formula	symmetry	system	measured	functional	remark	result
orthorhombic TeO3	#52	-	-	r2SCAN	-	mean electronic relative permittivity 3.789; long-wavelength refractive index (mean over directions) 1.947
cubic InGa2Sn	#225	-	-	r2SCAN	-	lattice constant a 7.141 Å; density 6.803 g/cm³; mean distance to the nearest neighbour 3.092 Å
monoclinic Ag2CdGeS2Te2	#5	-	-	MACE-MPA-0 (machine-learned potential)	-	elastic Debye temperature 165.2 K
tetragonal CaHgF4	#123	-	-	HSE12s	-	calculated smallest direct gap 4.900 eV; median energy of the optical transitions 13.95 eV
orthorhombic ordered Sc0.25Al0.75N	#38	-	-	LDA	-	highest zone-centre vibration of the computed cell 814.1 cm⁻¹
Ca4Sn2SeS7	Pm	-	-	PBEsol	-	hole mass (harmonic mean over directions) 1.000 m_e; shear modulus (Hill average) 31.05 GPa; Young's modulus (Hill average) 79.04 GPa; highest zone-centre vibration of the computed cell 319.7 cm⁻¹; energy of mixing from Ca2SnS4 and Ca2SnSe4 in the Pbam structure -3.755 meV/atom; Poisson's ratio (Hill average) 0.273
WNbC2	R3m	-	-	PBEsol	-	lowest optical phonon at the zone centre (negative if imaginary) 166.4 cm⁻¹
orthorhombic Fe5Co	#65	keeping the Fe5Ir lattice	-	PET-OMat-S (machine-learned potential)	without LO-TO splitting	highest zone-center phonon frequency 257 cm-1
In2GaAl2P5	I-4m2	-	-	r2SCAN	-	formation energy -0.53 eV/atom
KNaLi2Be4Sb4	C2/m	-	-	r2SCAN	-	formation energy -0.29 eV/atom
Rb2CaMgAs2	P-4m2	-	-	r2SCAN	without LO-TO splitting	highest zone-center phonon frequency 252 cm-1
rhombohedral NiPtF6	#148	+1.5% (10-10) biaxial strain	-	PBEsol	without LO-TO splitting	highest zone-center phonon frequency 552 cm-1
tetragonal IrPt4	#87	+1% uniaxial strain parallel to [110]	-	PBEsol	-	volume 14.9 Å³/atom
tetragonal BaMgAg2Al	#119	-	-	r2SCAN	-	formation energy -0.21 eV/atom
TiMoSi2	Pmn21	-	-	PBEsol	doubtful	electron-phonon coupling constant λ 0.397; electrons' mean free path at 300 K 5.220 nm
MgGeS2	R-3m	-	-	PBEsol	-	bulk modulus 75 GPa
YN	P63/mmc	+1.5% shear strain between [1-100] and [11-20]	unstrained YN (Fm-3m): band gap 1.5 eV	DD-r2SCANH	-	calculated band gap 1.95 eV
NbTiRuC	P-6m2	-	-	r2SCAN+SOC	-	density of states within about 0.2 eV of the Fermi level 0.566 states/eV per atom
LaPtSn	P-6m2	-2.4% biaxial strain in the (11-20) plane	-	r2SCAN	-	strain normal to the (11-20) plane 2.788 %
cinnabar-type HgSe	-	-	HgSe (F-43m): volume 28.07 Å³/atom (diffraction)	HSE06	-	volume 29.5 Å³/atom
HfZrTiMnAl3	P3m1	-	-	r2SCAN	doubtful	density 6.156 g/cm³; mean distance to the nearest neighbour 2.682 Å; lattice constant a 5.237 Å; lattice constant c 5.150 Å; mean distance from Hf to its 15 nearest neighbours 3.107 Å; mean distance from Zr to its 15 nearest neighbours 3.107 Å
Al7P5Sb2	R3m	-	-	PET-OMat-S (machine-learned potential)	-	elastic constant C44 34.54 GPa; Poisson's ratio (Hill average) 0.267; Vickers hardness (empirical estimate) 5.663 GPa; longitudinal speed of sound in a polycrystal 6.268 km/s; transverse speed of sound in a polycrystal 3.535 km/s; elastic Debye temperature 410.4 K
hexagonal Ba2Zn2SiAl	#187	-	-	PBEsol+D3	-	volume 26.7 Å³/atom
rhombohedral BaPbTe2	#166	-	-	LDA	-	calculated smallest direct gap 1.478 eV